Simulation summary

orthorhombic PuBrF2 (Cmcm) was studied in r²SCAN+U, where its cell volume per atom equals 19 A^3/atom. cubic CaRbCs2F6 (Fm-3m) was studied in r2SCAN, where its cell volume per atom equals 22 A^3/atom. Within r2SCAN, rhombohedral U3RhRb2O12 (R-3m) is found to have a cell volume per atom of 18 A^3/atom. Within r2SCAN, orthorhombic AuYSe2 (Ama2) is found to have a cell volume per atom of 24 A^3/atom. Li3Cr2UTe6 (C2/m) was studied in r²SCAN+rVV10, where its cell volume per atom equals 25 A^3/atom. La6In5Sb (Immm) was studied in r2SCAN, where its cell volume per atom equals 31 A^3/atom. rhombohedral GaPdRu2Sc4 (R-3m) was studied in r2SCAN, where its cell volume per atom equals 17 A^3/atom. orthorhombic AlGa2Ni8 (Immm) was studied in r2SCAN, where its cell volume per atom equals 12 A^3/atom. Within r2SCAN, orthorhombic Ga2CuSc (Pnma) is found to have a cell volume per atom of 16 A^3/atom. LiCuScF6 (P42nm) was studied in r2SCAN, where its cell volume per atom equals 11 A^3/atom. Within r2SCAN, Sc3RuIr2 (P-3m1) is found to have a cell volume per atom of 16 A^3/atom. Sr2NiAg (Amm2) was studied in r2SCAN, where its cell volume per atom equals 29 A^3/atom. Within r2SCAN, tetragonal Pt2CoCr (I4/mmm) is found to have a cell volume per atom of 14 A^3/atom. In the lab, Pt2CoCr (P4/mmm) shows a volume of 13.66 Å³/atom (diffraction). Within r2SCAN, monoclinic Li3ZnCO7P (P21) is found to have a cell volume per atom of 10 A^3/atom. Within r2SCAN, tetragonal Pu2H5 (I41/amd) is found to have a cell volume per atom of 11 A^3/atom. Within r2SCAN, tetragonal ReSm2O5 (P4/n) is found to have a cell volume per atom of 13 A^3/atom.